MACE-MPA-0 (machine-learned potential) gives PdAuAl4 (space group R-3m, No. 166) (external pressure of 7.5 GPa) a volume of 16.9 Å³/atom.
rev-vdW-DF2 gives MoVS4 (space group P-6m2, No. 187) (external pressure of 1 GPa) a volume of 17.1 Å³/atom.
LDA gives cubic strontium titanate (space group Pm-3m, No. 221) (relaxed from Pm-3m) a volume of 11.5 Å³/atom. As measured, it has a volume of 11.91 Å³/atom (diffraction).
PET-OMAD-S (machine-learned potential) gives monoclinic Nb6C5 a volume of 12.0 Å³/atom. When Nb6C5 (C2/m) is measured, the volume is 12.00 Å³/atom (diffraction).
GGA-PBE gives La3Sn4 (space group Cmcm) (-2.25% uniaxial strain along [010]) a volume of 31.2 Å³/atom.
r²SCAN+D3(BJ) predicts that W3ZrS4Te4 (space group P3m1, No. 156) has a volume of 22.2 Å³/atom.
r²SCAN gives Ga4PAsSb2 (space group Pm, No. 6) ([100] axis strained uniaxially by -1.2%) a volume of 24.9 Å³/atom.
GGA-PBE gives Sn2GeSi (space group P3m1, No. 156) (external pressure of 3 GPa) a volume of 27.3 Å³/atom.
GGA-PBE gives Au2BC2 (space group I4/mmm, No. 139) a volume of 14.6 Å³/atom.
rev-vdW-DF2 predicts that MgSnS2 (space group P-6m2, No. 187) has a volume of 29.5 Å³/atom.
MACE-MPA-0 (machine-learned potential) gives Pb2NiN2 (space group I4/mmm, No. 139) a volume of 16.8 Å³/atom.
GGA-PBE gives RuV3O8 (space group Cmmm, No. 65) ([001] axis strained uniaxially by -1.5%) (remark: doubtful) a volume of 10.0 Å³/atom.